Hf2TiSiO8 (space group I-4m2), -2.4% uniaxial strain along [110] / PET-OMat-S (machine-learned potential) / atomic volume 11.6 A^3/atom
ReNb (space group Pm-3m), at 4 GPa / DFT-PBE / atomic volume 16.1 A^3/atom
tetragonal PbVO3 / DFT (r2SCAN) / atomic volume 13.6 A^3/atom; vs expt.: volume = 13.49 Å³/atom (293 K, diffraction)
ordered Ga0.25In0.75N (space group P-43m) / DFT-PBEsol / atomic volume 14.4 A^3/atom
La2ScIn9 (space group P-3m1) / DFT-PBEsol / atomic volume 24.8 A^3/atom
cubic CaCoO3 / MACE-MPA-0 (machine-learned potential) / atomic volume 10.9 A^3/atom
MnAl (space group Pm-3m) / MS2 / atomic volume 12.5 A^3/atom
Pt3Ni6Cu3C5 (space group P-62m) / DFT-PBE / atomic volume 10.3 A^3/atom